Calculated properties

We ran GGA-PBE on the V_Mg[0] defect (4-fold site) in Ti3Mg2O8 in P63mc, No. 186 (simulation box of 26 atoms) and found that its net spin moment of the cell is 2 μB and its largest spin moment on one atom is 0.523 μB.

We ran GGA-PBEsol on Ga4In2AsSb5 in Pm, No. 6 (remark: doubtful) and found that its density of states within about 0.4 eV of the Fermi level is 0.072 states/eV per atom.

We ran GGA-PBEsol on CoFeB2 in Pmc21, No. 26 and found that its magnetic moment is 0.26 μB/atom.

When Cs2GeCl6 in Fm-3m, No. 225 is calculated with r²SCAN, the calculated smallest direct gap is 2.580 eV.

When the cubic CdTe(110) surface (7.0 Å thick) is calculated with PW91, the electron affinity is 3.73 eV. As measured, CdTe (F-43m) has an electron affinity of 4.28 eV.

When a two-dimensional crystal of GaS in P-6m2, No. 187 (number of layers: 2) is calculated with HSE06@PBE, the calculated smallest direct gap is 3.015 eV. As measured, bulk GaS (phase not stated) has a smallest direct gap of 3.05 eV (single crystal, 77 K).

We ran rSCAN on AlNb in P-6m2, No. 187 (remark: doubtful: it includes the strain energy of another functional's geometry) and found that its formation energy is -0.22 eV/atom.

When Suzuki-type VLi6Cl8 is calculated with r²SCAN, the largest spin moment on one atom is 2.642 μB.

When the beta-Sn(110) surface in I41/amd, No. 141 (8.2 Å thick) is calculated with SevenNet-0 (machine-learned potential), the surface energy is 0.37 J/m2. Measurements on Sn (I41/amd) find a mean surface energy of 0.69 J/m².

When Al2InScN4 in P3m1, No. 156 is calculated with GGA-PBEsol, the volume is 12.6 Å³/atom.

We ran r²SCAN on Ti3ZrSi8 in Cm, No. 8 and found that its density of states within about 0.4 eV of the Fermi level is 0.253 states/eV per atom.

When the Sb_Al defect in perovskite AlSc3N (1/7 substitution) is calculated with GGA-PBEsol, the density of states within about 0.4 eV of the Fermi level is 0.474 states/eV per atom.

We ran PBE+D3(BJ) on a two-dimensional crystal of MoSeS in P-3m1, No. 164 (1-layer slab) and found that its calculated band gap is 1.68 eV. In experiments on MoSeS (P3m1), the optical gap is 1.68 eV (film, 1 layer, photoluminescence).

We ran HSE on the trigonal Te(0001) surface (6.0 Å thick) and found that its electron affinity is 5.18 eV. When Te (P3121) is measured, the electron affinity is 4.6 eV.

When wurtzite AlN in P63mc, No. 186 is calculated with r2SCAN+D4, the volume is 10.3 Å³/atom. In experiments on it, the volume is 10.43 Å³/atom (diffraction).

We ran GGA-PBEsol on HfNbN2 in Pmmn and found that its density of states within about 0.2 eV of the Fermi level is 0.298 states/eV per atom.